Task: estimate the vdW-DF-cx result for Cs3As (P63cm).
Answer: enthalpy of formation -0.37 eV/atom

Q: What does PBE+D3 give for Dy2S3 (Pnma)?
A: The enthalpy of formation is -2.20 eV/atom.

Task: estimate the HSE06 hybrid DFT result for Sr2CuO2Cl2 (I4/mmm).
Answer: enthalpy of formation -2.21 eV/atom

Q: What does SCAN give for Sr2SnS3F2 (Pnma)?
A: The enthalpy of formation is -2.41 eV/atom.

Q: What does HSEsol give for Pt2B (P63/mmc)?
A: The enthalpy of formation is -0.26 eV/atom.

Task: estimate the PBE0 result for CsCl-type CsBr (Pm-3m).
Answer: enthalpy of formation -1.92 eV/atom
When it is measured, the formation enthalpy is -405.8 kJ/mol (298.15 K, evaluated thermochemical data).

Task: estimate the BEEF-vdW result for Ni2ZrSn (Fm-3m).
Answer: enthalpy of formation -0.50 eV/atom

Q: What does optB88-vdW give for ZrB12 (Fm-3m)?
A: The enthalpy of formation is -0.23 eV/atom.

Task: estimate the HSEsol result for BiCuOSe (P4/nmm).
Answer: enthalpy of formation -0.73 eV/atom

Q: What does HSEsol give for CsTi3Bi5 (P6/mmm)?
A: The enthalpy of formation is -0.39 eV/atom.

Task: estimate the PBE0 result for NaCl-type LaSb.
Answer: enthalpy of formation -1.56 eV/atom
In the lab, it shows a formation enthalpy of -70.8 kcal/mol (NaCl type).

Task: estimate the MS2 result for cubic ZrO2 (Fm-3m).
Answer: enthalpy of formation -3.51 eV/atom
As measured, ZrO2 (phase not stated) has a formation enthalpy of -1090 kJ/mol (298 K).

Q: What does LAK give for Tl2S (R3) (remark: it relaxed far from the starting structure)?
A: The enthalpy of formation is -0.54 eV/atom.
In experiments on Tl2S (anti-CdI2 type), the formation enthalpy is -97 kJ/mol.

Task: estimate the revTPSS result for alpha-Bi2Mo3O12.
Answer: enthalpy of formation -1.73 eV/atom

Task: estimate the SCAN result for delafossite CuInO2 (R-3m).
Answer: enthalpy of formation -1.32 eV/atom

Q: What does BEEF-vdW give for KYbSiS4 (P21)?
A: The enthalpy of formation is -1.29 eV/atom.

Q: What does PET-OMat (a learned potential that was trained on PBE), at its own relaxed structure and not DFT's give for rhombohedral Bi2Te3 (R-3m)?
A: The enthalpy of formation is -0.23 eV/atom.
When it is measured, the formation enthalpy is -77.4 kJ/mol (298 K).

Q: What does r²SCANh give for TlGaTe2 (I4/mcm)?
A: The enthalpy of formation is -0.49 eV/atom.

Q: What does rev-vdW-DF2 give for Pt2Si (I4/mmm)?
A: The enthalpy of formation is -0.68 eV/atom.
Measurements on it find a formation enthalpy of -190 kJ/mol (298.15 K, calorimetry).

Task: estimate the HSE06 hybrid DFT result for Nb3Se5Cl7 (P21/m) (remark: it relaxed far from the starting structure).
Answer: enthalpy of formation -1.14 eV/atom

Q: What does optB88-vdW give for AlBr3 (P21/c)?
A: The enthalpy of formation is -1.13 eV/atom.
Experimentally, it has a formation enthalpy of -527.2 kJ/mol (298.15 K, evaluated thermochemical table).

Q: What does revPBE+D3 give for CrS (C2/c) (remark: D3 may have made this false)?
A: The enthalpy of formation is -0.82 eV/atom.
In experiments on it, the formation enthalpy is -155.65 kJ/mol (monoclinic, 298 K).

Task: estimate the SCAN result for ThO2 (Fm-3m).
Answer: enthalpy of formation -4.19 eV/atom
When it is measured, the formation enthalpy is -1226.4 kJ/mol (fluorite, 298 K, combustion calorimetry).

Task: estimate the revTPSS result for SrIn2O4 (Pnma).
Answer: enthalpy of formation -2.04 eV/atom

Task: estimate the r²SCAN, corrected for spin-orbit coupling result for AlI3 (P21/c).
Answer: enthalpy of formation -0.76 eV/atom
As measured, it has a formation enthalpy of -310 kJ/mol, or -0.803 eV/atom (298 K).

Q: What does BEEF-vdW, with its ensemble's spread give for LaNi (Cmcm)?
A: The enthalpy of formation is -0.36 eV/atom.
In experiments on it, the formation enthalpy is -49.6 kJ/mol (CrB type).

Q: What does r2SCAN meta-GGA give for langbeinite-type Tl2Cd2(SO4)3?
A: The enthalpy of formation is -1.48 eV/atom.

Task: estimate the r²SCANh result for trirutile MgTa2O6.
Answer: enthalpy of formation -3.15 eV/atom

Task: estimate the r²SCAN0 result for AgPd(IO3)3 (P-1).
Answer: enthalpy of formation -0.25 eV/atom

Task: estimate the HSE06 hybrid DFT result for defect chalcopyrite CdGa2S4 (I-4).
Answer: enthalpy of formation -0.81 eV/atom

Q: What does revPBE give for L10 FePt (P4/mmm)?
A: The enthalpy of formation is -0.25 eV/atom.
Experimentally, it has a formation enthalpy of -45.9 kJ/mol (give or take 0.02).

Task: estimate the BLYP result for half-Heusler HfPtSn.
Answer: enthalpy of formation -0.93 eV/atom